First-principles data

* SnHf3O8 in P3m1, No. 156: PBE theoretical smallest direct gap 4.034 eV
* Ge2SiN4 in Cc, No. 9, shear strain of +2.25% between the [010] and [001] directions: r2SCAN theoretical smallest direct gap 3.246 eV
* HfTi3O8 in C2/m, No. 12, (100)-plane biaxial strain: +4.5%: MS2 theoretical smallest direct gap 2.329 eV
* LaF3 in P-3m1, No. 164, 12 GPa: AM05 theoretical smallest direct gap 6.927 eV; vs experiment: LaF3 (P-3c1) at ambient pressure: band gap 9.7 eV
* SiGe in Cc, No. 9, ε_biax = -3% in the (010) plane, all other strains zero: PBE theoretical smallest direct gap 0.151 eV
* Ge2CO6 in C222, No. 21: HSE06@PBE theoretical smallest direct gap 5.168 eV
* CuInCl4 in Cmmm, No. 65, 6 GPa: RPBE theoretical smallest direct gap 0.286 eV
* Hf3Ge3N8 in Imm2, No. 44: PBE theoretical smallest direct gap 1.011 eV
* PtAs2 in C2/c: TPSS theoretical smallest direct gap 0.561 eV
* GeBr4 in P-43m, No. 215: r²SCAN+D3(BJ) theoretical smallest direct gap 2.782 eV
* AlSi2NbO8 in I-4m2: HSE06 theoretical smallest direct gap 5.092 eV
* B4N3P in Amm2: r2SCAN theoretical smallest direct gap 0.775 eV
* 2H-SnS2 in P-3m1, No. 164, ε_biax = +1.6% in the (0001) plane, all other strains zero: B3LYP theoretical smallest direct gap 2.563 eV; vs experiment: unstrained SnS2 (CdI2 type (C6), P-3m1): smallest direct gap 2.88 eV (direct transition, optical absorption)
* diamond-cubic Ge in Fd-3m, at 8 GPa: PBE+D3(BJ) theoretical smallest direct gap 0.757 eV
* CdCl2 in Fm-3m: PBE0@PBE theoretical smallest direct gap 4.487 eV; vs experiment: CdCl2 (R-3m): band gap 6.4 eV (single crystal, near-normal-incidence reflectance)
* GaAl2As2Sb in P3m1: PBEsol+D3(BJ) (remark: doubtful: the gap is so narrow that the bands may be crossed or inverted) theoretical smallest direct gap 0.038 eV
* MgSeO4 in Cmcm, No. 63: HSE06@PBE theoretical smallest direct gap 5.157 eV
* Cs3La3Si2I4 in Cc, No. 9, ε_biax = +1% in the (001) plane, all other strains zero: PBE theoretical smallest direct gap 0.641 eV
* InAl3P2As2 in Pm, No. 6: PBE theoretical smallest direct gap 1.164 eV
* tetragonal ZnF2: revPBE+D3(BJ) theoretical smallest direct gap 3.581 eV; vs experiment: band gap 7.0 eV
* rock-salt CaS, (001)-plane biaxial strain: -1.5%: r2SCAN theoretical smallest direct gap 3.558 eV; vs experiment: unstrained CaS (NaCl structure, Fm-3m): smallest direct gap 5.34 eV (2 K, at X)
* HfZrO4 in P21, No. 4, (010)-plane biaxial strain: +2.4%: PBE0@PBE theoretical smallest direct gap 6.541 eV
* TeSe5 in C2, No. 5, ε_biax = +2.4% in the (001) plane, all other strains zero: HSE06@PBE theoretical smallest direct gap 0.839 eV
* GaAl2As3 in P3m1, No. 156: SCAN theoretical smallest direct gap 1.262 eV
* LaLuAl2O6 in P-3m1, No. 164, 5 GPa: HSE06@PBE theoretical smallest direct gap 5.879 eV
* Hf2SnSiO8 in I-4m2, No. 119: PBE0 theoretical smallest direct gap 6.221 eV
* Zn2SnSiO6 in R3, No. 146, shear strain of +3.38% between the [0001] and [1-100] directions: r2SCAN theoretical smallest direct gap 2.433 eV
* NaPdPSe4 in I4/mcm, No. 140, (100)-plane biaxial strain: -1%: PBE0@PBE theoretical smallest direct gap 2.789 eV
* ZnIn2Te4 in I-4, at 3 GPa: HSE06@PBE theoretical smallest direct gap 1.484 eV; vs experiment: ZnIn2Te4 (I-4) at ambient pressure: smallest direct gap 1.87 eV (reflectivity)
* Cd2SSe in P4/mmm, -0.8% uniaxial strain along [001]: r²SCAN+D4 theoretical smallest direct gap 1.058 eV
* Sn2GeSiO8 in Cmmm, No. 65, ε_[001] = -1.2%, uniaxial: r2SCAN theoretical smallest direct gap 2.241 eV
* monoclinic AgSbS2 in C2/c, No. 15, ε_[001] = -0.75%, uniaxial: r2SCAN theoretical smallest direct gap 1.759 eV; vs experiment: unstrained AgSbS2 (miargyrite, C2/c): band gap 1.7 eV